r²SCAN+rVV10 gives FeOCl (Pmn21) a ΔH_f of -1.41 eV atom⁻¹. When FeOCl (Pmmn) is measured, the formation enthalpy is -414.2 kJ/mol (powder, 298 K, calorimetry).

r²SCAN gives Cs2Cd3Nb2S9 (P1) a mass per unit volume of 3.47 g/cm3 and an E_hull (compound itself excluded from the hull) of 66 meV per atom.

r²SCAN gives LiV4O5 (C2/m) a maximum local magnetic moment of 1.93 μ_B, a net magnetization of 0.00 T, an unsigned degree of spin polarisation at E_F of 0.0 % and an energy change from FM to the most stable non-FM ordering of -305 meV per magnetic atom.

spin-polarised G₀W₀@HSE06 gives tetragonal spinel trimanganese tetraoxide a height of the lowest empty d state above the conduction band bottom from one-shot GW on top of HSE06 of 0.00 eV.

r²SCAN+rVV10 predicts that AgCo2GaSe4 (Pmn21) has a ΔH_f of -0.39 eV atom⁻¹.

r²SCAN predicts that NaCrTiO4 (P21/m) has an atomic volume of 12.0 A^3/atom.

r²SCAN+rVV10 predicts that Tl2PbSiTe4 (I-42m) has a mass per unit volume of 7.24 g/cm3, an E_hull (compound itself excluded from the hull) of 23 meV per atom and a cohesive energy of 3.13 eV atom⁻¹.

r²SCAN gives MgMn2As2 (P-4m2) a maximum local magnetic moment of 3.99 μ_B, a net magnetization of 0.00 T and an energy change from FM to the most stable non-FM ordering of -453.5 meV per magnetic atom.